Computed values

C12H16Br2N2Na2O7S2 in C2, no. 5
functional: r2SCAN+rVV10
bulk over shear modulus: 1.83
longitudinal sound speed: 3.38 km/s
transverse sound speed: 1.90 km/s
mean sound speed: 2.11 km/s
Debye temperature: 283 K
minimum lattice thermal conductivity: 0.81 W/(m K)

TlFeTeO6 in P-31c
functional: r2SCAN+U
shear modulus: 57.9 GPa
Young's modulus: 153 GPa
Poisson ratio: 0.33
density: 7.30 g/cm³
hydrostatic bulk modulus: 141 GPa
universal anisotropy index: 0.29

SnAgLa3 in C2/m, no. 12
functional: DFT (r2SCAN)
formation energy: -0.47 eV per atom

PdNi2Nb8Sb4 in I-42m, no. 121
functional: DFT (r2SCAN)
volume: 18.1 Å³ per atom

Mg2BaCsF7 in P4/mmm, no. 123
functional: DFT (r2SCAN)
electron mass (in the ab plane): 0.60 m_e
electron mass (along c): 0.47 m_e

Ti2Gd3NaSb2O14 in C2/m, no. 12
functional: DFT (r2SCAN)
electron mass (at 15° from the normal to the bc plane): 1.9 m_e
electron mass (along b): 2.2 m_e
electron mass (at 15° from c): 2.9 m_e

EuK2F5 in Pnma, no. 62
functional: DFT (r2SCAN)
mean Bader basin volume (K): 18.5 Å³
mean Bader basin volume (Eu): 14.8 Å³
mean Bader basin volume (F): 15.9 Å³

YRb2CsBr6 in P2_1/c, no. 14
functional: r2SCAN+rVV10
volume: 39.2 Å³ per atom

CuZn2P2O8 in P-1, no. 2
functional: DFT (r2SCAN)
elastic constant (C24): 10.5 GPa
elastic constant (C25): 10.6 GPa
elastic constant (C26): -11.9 GPa
elastic constant (C34): 12.4 GPa
elastic constant (C35): 12.4 GPa
elastic constant (C36): -8.3 GPa

NbTa14Zr in Cmmm, no. 65
functional: DFT (r2SCAN)
field gradient Vzz (Zr): -1.87 ×10²¹ V/m²
field gradient's asymmetry (Zr): 0.70
quadrupole coupling size (Zr): 7.95 MHz
highest NQR line (Zr): 2.21 MHz
field gradient Vzz (Nb): 2.70 ×10²¹ V/m²
field gradient's asymmetry (Nb): 0.69

AlAuTm in Pnma, no. 62
functional: DFT (r2SCAN)
nearest neighbours (Au–Al): 2.59 Å
nearest neighbours (Tm–Au): 2.98 Å

InAg3Mg2 in C2/c, no. 15
functional: DFT (r2SCAN)
field gradient Vzz (Mg): 0.24 ×10²¹ V/m²
field gradient's asymmetry (Mg): 0.06
quadrupole coupling size (Mg): 1.16 MHz
highest NQR line (Mg): 0.349 MHz
field gradient Vzz (In): -2.90 ×10²¹ V/m²
field gradient's asymmetry (In): 0.86

Al3PdIr2Y3 in P-62m, no. 189
functional: DFT (r2SCAN)
mean Bader basin volume (Y): 14.6 Å³
mean Bader basin volume (Ir): 32.2 Å³
mean Bader basin volume (Pd): 30.7 Å³
mean Bader basin volume (Al): 11.4 Å³

Ba4PtRe2O12 in C2/m
functional: DFT (r2SCAN)
hole mass (along b): 1.1 m_e
hole mass (at 3° from c): 30 m_e

MnY2LiS5 in Cmc2_1, no. 36
functional: DFT (r2SCAN)
quadrupole coupling size (Mn): 24.8 MHz
highest NQR line (Mn): 7.36 MHz

Zn6AuTi in P4/mmm, no. 123
functional: DFT (r2SCAN)
volume: 14.7 Å³ per atom

C12H13ClN2O3 in P21
functional: r2SCAN+rVV10
energy above hull: 403 meV/atom
cohesive energy: 4.68 eV/atom
density: 1.49 g/cm³

Pd7GeP2 in I4/mmm, no. 139
functional: DFT (r2SCAN)
electrons per atom (filled shells, P 3p): 3.5
band centre from the Fermi level (filled shells, P 3p): -5.57 eV

BaCo4Sn6 in I-42m
functional: DFT (r2SCAN)
mean Bader basin volume (Ba): 23.4 Å³
mean Bader basin volume (Co): 14.3 Å³
mean Bader basin volume (Sn): 23.1 Å³

OsK2Cl4F2 in I4/mmm, no. 139
functional: r2SCAN+rVV10
energy above hull: 1 meV/atom
cohesive energy: 3.77 eV/atom
density: 3.68 g/cm³
formation energy with spin-orbit coupling: -1.833 eV/atom

RbNaMgP2O7 in Pna21
functional: DFT (r2SCAN)
volume: 15.0 Å³ per atom
measured: volume 15.06 Å³/atom (298 K, diffraction)

AlZn3Zr12 in P4/mmm, no. 123
functional: DFT (r2SCAN)
states at the Fermi level: 0.82 per eV per atom

AlAgSiSe4 in I-4, no. 82
functional: r2SCAN+rVV10
elastic constant (C11): 58.8 GPa
elastic constant (C12): 20.4 GPa
elastic constant (C13): 36.5 GPa
elastic constant (C33): 53.7 GPa
elastic constant (C44): 25.1 GPa
elastic constant (C66): 18.7 GPa

Sc8CP3S3 in R-3m, no. 166
functional: DFT (r2SCAN)
states at the Fermi level: 0.49 per eV per atom